Simulation summary

tetragonal Rh3Ge (No. 140), (112) surface by DFT (r2SCAN) → surface energy 2.08 J/m²
petedunnite (ZnCaSi2O6) (No. 15) by hybrid DFT (HSE06) → calculated band gap 6.17 eV
monoclinic Be2Ge2As3P (No. 5) by AMSET (on r2SCAN's bands) → mobility of electrons in the cell 659.8 cm²/(V s), mobility of holes in the cell 638.6 cm²/(V s)
orthorhombic Ga3ZnTi2 (No. 65) by DFT (r2SCAN) → formation energy -0.47 eV per atom
tetragonal Ni2Mn (No. 123) by DFT (r2SCAN) → bulk modulus 176 GPa
Al5O7(OH) (P63mc) by DFT (r2SCAN) → magnetic moment 0.00 μB per atom
tetragonal BiBa4SbO (No. 107) by r2SCAN+rVV10 → bulk modulus 35 GPa
B1 CaTe by hybrid DFT (HSE06) → calculated least direct gap 3.51 eV
tetragonal CoCs2F5 (No. 123), (100) surface by DFT (r2SCAN) → ionization energy 4.51 eV
orthorhombic FeNbGe (No. 46), no spin by DFT (r2SCAN) → formation energy -0.17 eV per atom
tetragonal GaZn2AgS4 (No. 82) by r2SCAN+rVV10 → shear modulus 27 GPa, Young's modulus 73 GPa
K3I2Br (P-3m1), (10-13) surface by DFT (r2SCAN) → surface energy 0.17 J/m²
rhombohedral Nd5Na3Se8 (No. 166) by DFT (r2SCAN) → formation energy -2.00 eV per atom
tetragonal Cu2LiP2 (No. 139) by DFT (r2SCAN) → volume 14.1 Å³ per atom; vs experiment: volume = 14.43 Å³/atom (diffraction)
SrAg2GeS4 (Ama2) by DFT (r2SCAN) → bulk modulus 45 GPa
rhombohedral AlSc3O6 (No. 148), (11-20) surface by DFT (PBEsol) → surface energy 1.55 J/m²
tetragonal Ni4Zr3Sb4 (No. 121) by r2SCAN+DMFT at 600 K with a fixed double counting → magnetic ions' share of the states at the poorer edge of the gap by DMFT, taken as 0 if there is no gap or a wide band sets it 0.00 %
tetragonal Ta2HfB2 (No. 127) by DFT (r2SCAN) → bulk modulus 229 GPa
monoclinic MnCrZr (No. 6), (011) surface by DFT (r2SCAN) → surface energy 2.04 J/m²
double perovskite MoMgBa2O6, (111) surface by DFT (r2SCAN) → surface energy 1.22 J/m²
hexagonal GaMgTm (No. 189) by DFT (r2SCAN) → volume 21.6 Å³ per atom; vs experiment: volume = 21.75 Å³/atom (diffraction)
NbMn6Ge6 (P6/mmm) by r2SCAN+DMFT at 600 K with a fixed double counting → magnetic ions' share of the states at the poorer edge of the gap by DMFT, taken as 0 if there is no gap or a wide band sets it 0.00 %, mean lasting moment of the Mn atoms by DMFT 1.72 μB
IrSb (P63/mmc), compare: mixture by DFT (PBEsol) → volume in PBEsol 19.30 Å³ per atom, formation energy in PBEsol -0.171 eV per atom
orthorhombic ZrSrO3 (No. 62) by SCAN → density 5.45 g/cm³; vs experiment: density = 5.48 g/cm³
cubic Pd3CaO4 (No. 223) by HSE06 with spin-orbit coupling → excess of the least direct gap over the band gap by HSE06 with spin-orbit coupling 0.00 eV, narrowing of HSE06's band gap by spin-orbit coupling 0.08 eV
NiO (Fm-3m) by r2SCAN+U → shear modulus 107.8 GPa, Young's modulus 277 GPa; vs experiment: shear modulus = 84 GPa (298 K, fully dense), Young's modulus = 220 GPa (298 K, fully dense)
NiAs-type NbS by DFT (r2SCAN) → bulk modulus 187 GPa
trigonal VTaC (No. 156) by DFT (r2SCAN) → formation energy -0.58 eV per atom
hexagonal Ta2MgN3 (No. 193), (11-20) surface by DFT (r2SCAN) → work function 3.46 eV
monoclinic Al2CaO4 (No. 11) by derived from r2SCAN and from AFQMC on cohesion (with the RPA's size correction) → cohesive energy per volume by AFQMC 0.601 eV/Å³
tetragonal Al2SbAs (No. 122) by hybrid DFT (HSE06) → calculated band gap 1.83 eV
cubic Al2Co3Si3O12 (No. 230) by r2SCAN+U+rVV10 → density 4.51 g/cm³, energy above competing phases -2 meV/atom